First-principles data

When SSeSn [P-3m1, #164] is calculated with r2SCAN+rVV10, the formation energy is -0.52 eV/atom.
We ran PBEsol on GeHf2O8Zr [Pm, #6] and found that its theoretical band gap is 2.87 eV.
When Ge3PdPt5 [Amm2, #38] is calculated with PBEsol, the theoretical band gap is 0.00 eV.
Experiment gives YNbO4 (C2/c) an optical gap of 4.3 eV (luminescence excitation spectrum). When YNbO4 (yttrium orthoniobate) [P2_1, #4] is calculated with PBE0@PBE, the theoretical smallest direct gap is 5.777 eV.
In experiments on HgMn (Pm-3m), a = 3.318 Å (B2, powder, 297 K, 52.4 at.% Mn by analysis, X-ray diffraction). We ran PBE on B2 HgMn and found that its lattice constant a is 3.310 Å, its density is 11.71 g/cm³ and its mean distance to the nearest neighbour is 2.866 Å.
We ran LDA on S2Se2SnTi [P3m1, #156] (remark: without LO-TO splitting) and found that its highest zone-center phonon frequency is 340 cm-1.
When O8Ti2VW [C2/m, #12] (+0.5% biaxial strain parallel to (010)) is calculated with PW91, the net magnetic moment is 0.22 μB/atom.
We ran PBEsol on a freestanding sheet of HfS2Se2Zr (fixed ZrPtS2Se2 cell) and found that its ionization energy is 5.69 eV.
We ran SevenNet-l3i5 (machine-learned potential) on IrSn2 [Fm-3m, #225] (under an applied pressure of 4 GPa) and found that its lowest optical phonon at the zone centre (negative if imaginary) is 104.7 cm⁻¹.
When AgHgAsS3 [Cc] (-0.8% biaxial strain in the (010) plane) is calculated with r2SCAN, the longest distance from S to its first shell of neighbours is 2.944 Å and the strain normal to the (010) plane is 0.629 %.
We ran CHGNet 0.3.0 (machine-learned potential) on In4NAs3 [Pmm2] (-1% biaxial strain in the (010) plane) and found that its energy relative to the unstrained cell is 0.683 meV/atom and its mean in-plane stress, positive in tension is -0.395 GPa.
When Al4S2SeTe [P3m1, #156] ([11-20] axis strained uniaxially by +3%) is calculated with PBE+D3(BJ), the mean transverse strain is -0.757 %.
We ran r2SCAN+D4 on BiSSbTe2 [R3m, #160] ((0001) in-plane biaxial strain of +2%, no out-of-plane cell relaxation) and found that its mean electron effective mass is 0.24 m_e.
Experimentally, MgO (Fm-3m) has a band gap of 7.8 eV. We ran HSE06@PBE on MgO (magnesium monoxide) and found that its theoretical smallest direct gap is 6.238 eV.
When beta-plumbous fluoride (+3% biaxial strain parallel to (111)) is calculated with BLYP, the energy relative to the unstrained cell is 7.618 meV/atom and the mean in-plane stress, positive in tension is 2.421 GPa.
As measured, In0.5Al0.5P (zincblende random alloy, F-43m) has a smallest direct gap of 2.6 eV (film, low-temperature optical absorption). We ran LDA on ordered In0.5Al0.5P [P3m1, #156] and found that its theoretical band gap is 1.33 eV.
Experimentally, unstrained CoSi2 (Fm-3m) has a volume of 12.87 Å³/atom (diffraction). We ran GFN1-xTB (tight binding) on fluorite-type cobalt disilicide [Fm-3m, #225] (+1.6% biaxial strain parallel to (110)) and found that its volume is 13.8 Å³/atom.
When Bi2Te [P4/nmm] is calculated with LDA (remark: doubtful: it includes the strain energy of another functional's geometry), the formation energy is 0.10 eV/atom.
We ran PBE on TiNiCuZn [P4mm] and found that its lattice constant a is 3.046 Å, its lattice constant c is 5.810 Å, its density is 7.253 g/cm³ and its mean distance to the nearest neighbour is 2.539 Å.
When MgMnO2 [C2/m, #12] is calculated with PBE, the largest spin moment on one atom is 4.394 μB.
When AlB2InN4 [P-4m2, #115] is calculated with PBEsol, the elastic constant C33 is 467.3 GPa, the elastic constant C44 is 149.4 GPa, the Poisson's ratio (Hill average) is 0.259, the longitudinal speed of sound in a polycrystal is 9.201 km/s, the transverse speed of sound in a polycrystal is 5.250 km/s and the elastic Debye temperature is 836.1 K.
We ran LDA on MoTe4V [P-6m2, #187] (fixed TaMoTe4 cell) and found that its density of states within about 0.2 eV of the Fermi level is 0.465 states/eV per atom, its spin polarisation near the Fermi level is -14.35 % and its largest spin moment on one atom is 0.567 μB.
When MoN2Ti3 [Imm2, #44] is calculated with PBE, the density of states within about 0.2 eV of the Fermi level is 0.697 states/eV per atom.
When unstrained SrTiO3 (perovskite, Pm-3m) is measured, the smallest direct gap is 3.75 eV (ellipsometry). We ran GW (G0W0 from PBE) on cubic SrTiO3 [Pm-3m] (+1% biaxial strain in the (001) plane) and found that its theoretical smallest direct gap is 3.608 eV.
We ran PBE on B2 LiMg and found that its density is 1.288 g/cm³, its mean distance to the nearest neighbour is 2.969 Å, its lattice constant a is 3.428 Å and its mean distance from the Li site to its 8 nearest neighbours is 2.969 Å.
We ran PBE on Ba3HfO9Zr2 [P4/mmm, #123] and found that its mean electron effective mass is 0.53 m_e.
When Ga2N7Y5 [R3m, #160] is calculated with PET-OMat-S (machine-learned potential) (remark: without LO-TO splitting), the highest zone-center phonon frequency is 624 cm-1.
When B2Ga2W [Imm2, #44] (-0.8% biaxial strain parallel to (100)) is calculated with PBE (remark: doubtful), the density of states within about 0.2 eV of the Fermi level is 0.066 states/eV per atom.
We ran r2SCAN on FeNa4O3 [Cc, #9] (FM spin arrangement) and found that its net magnetic moment is 0.50 μB/atom.
We ran PBE on Al2O6ScY [P-3m1, #164] and found that its lattice constant a is 3.359 Å, its lattice constant c is 11.56 Å, its density is 4.170 g/cm³, its mean distance to the nearest neighbour is 1.937 Å, its shortest distance from O to its first shell of neighbours is 1.845 Å and its longest distance from O to its first shell of neighbours is 1.939 Å.
We ran PBE on InGa3Al2N6 [Cm] (-0.5% biaxial strain in the (001) plane) and found that its mean electron effective mass is 0.19 m_e.
When AuCu3-type Pd3Sc is calculated with r2SCAN, the elastic constant C44 is 88.83 GPa, the Poisson's ratio (Hill average) is 0.322, the longitudinal speed of sound in a polycrystal is 5.083 km/s, the transverse speed of sound in a polycrystal is 2.607 km/s and the elastic Debye temperature is 346.7 K.